Simulation summary

HSE12s run on Hf3Zn2In [P4/mmm] finished: V/N = 19.4 Å^3/atom
PET-OMat-S+D3(BJ) (machine-learned potential) run on CaWO4 [P2/c] finished: V/N = 13.2 Å^3/atom [measured: CaWO4 (I41/a): volume 13.03 Å³/atom (diffraction)]
PET-OMAD-S (machine-learned potential) run on YScAuAg [P4mm] finished: V/N = 20.8 Å^3/atom
r2SCAN+D3(BJ)-ATM run on La2PdO2 [I4/mmm] finished: V/N = 20.4 Å^3/atom
PET-MAD-S 1.6 (machine-learned potential) run on HfZrSn2S8 [I-4m2] finished: V/N = 23.8 Å^3/atom
DFT (r2SCAN) run on MgIrZn2 [Fmmm] finished: V/N = 14.3 Å^3/atom
SevenNet-0 (machine-learned potential) run on HfZrPd2Ge4 [P4mm] finished: V/N = 17.5 Å^3/atom
DFT (r2SCAN) run on Ba4Sr3CaBi4 [I-42m] finished: V/N = 42.0 Å^3/atom
DFT (PBEsol) run on Fe2Ir2O7 [Fd-3m] (remark: not the ground state) finished: V/N = 10.3 Å^3/atom
DFT (PBEsol) run on Ni6In2N [Fm-3m] finished: V/N = 11.7 Å^3/atom
DFT (r2SCAN) run on NiSbO4 [I4_1md] finished: V/N = 10.5 Å^3/atom
DFT (r2SCAN) run on Mn4Co2SiGe [P-4m2] (remark: doubtful) finished: V/N = 11.7 Å^3/atom
SevenNet-l3i5+D3(BJ) (machine-learned potential) run on Sc5Bi3O4S8 [Imm2] finished: V/N = 18.7 Å^3/atom
DFT (r2SCAN) run on Ag3SiTe4 [Pmn2_1] finished: V/N = 30.4 Å^3/atom
DFT (PBEsol) run on Pd5AgSn3 [P63/mcm] finished: V/N = 16.7 Å^3/atom
DFT (PBEsol) run on Ni7Cu2 [P-31m] finished: V/N = 10.6 Å^3/atom
hybrid DFT (HSE06) run on tetragonal SrSnO3 [I4/mcm] finished: V/N = 13.2 Å^3/atom [measured: SrSnO3 (Pnma): volume 13.07 Å³/atom (diffraction)]
DFT (r2SCAN) run on Pb2Bi2AsPO10 [P1] finished: V/N = 15.7 Å^3/atom
DFT (r2SCAN) run on GeSb2Se2Te2 [R-3m] finished: V/N = 27.3 Å^3/atom
Stillinger-Weber (force field) run on Cd2Zn2Te3S [Cm] finished: V/N = 28.6 Å^3/atom
SevenNet-0 (machine-learned potential) run on Ta2AgAl3 [P6_3/mmc] finished: V/N = 16.2 Å^3/atom
hybrid DFT (HSE06) run on BaCa3Sb2O [I4mm] finished: V/N = 28.5 Å^3/atom
DFT (PBEsol) run on Rh5Al [Cmmm] finished: V/N = 13.5 Å^3/atom
MACE-MPA-0 (machine-learned potential) run on CaMnNiP2 [I-4m2] finished: V/N = 14.9 Å^3/atom
hybrid DFT (HSE06) run on Rb2K2Zn2SiGe [Amm2] finished: V/N = 33.5 Å^3/atom
DFT (PBEsol) run on SmRuGe [P4/nmm] finished: V/N = 20.4 Å^3/atom [measured: SmRuGe (Pnma): volume 19.11 Å³/atom (diffraction)]
SevenNet-0 (machine-learned potential) run on PbFCl-type BaFI (remark: doubtful: it relaxed to a cell whose proportions differ from the given one's by over 8%) finished: V/N = 31.3 Å^3/atom [measured: volume 28.74 Å³/atom (diffraction)]
DFT (PBEsol) run on BaW2O6 [C2/m] finished: V/N = 15.0 Å^3/atom
MACE-MPA-0 (machine-learned potential) run on HfTi5Zr2O2 [I4/mmm] finished: V/N = 15.8 Å^3/atom
PET-OMat-S (machine-learned potential) run on TaSiP [P4/nmm] finished: V/N = 15.2 Å^3/atom
PET-OMAD-S (machine-learned potential) run on V5Au [P2/m] finished: V/N = 13.5 Å^3/atom
DFT (r2SCAN) run on Sr2Ca2SO3 [Imm2] finished: V/N = 18.4 Å^3/atom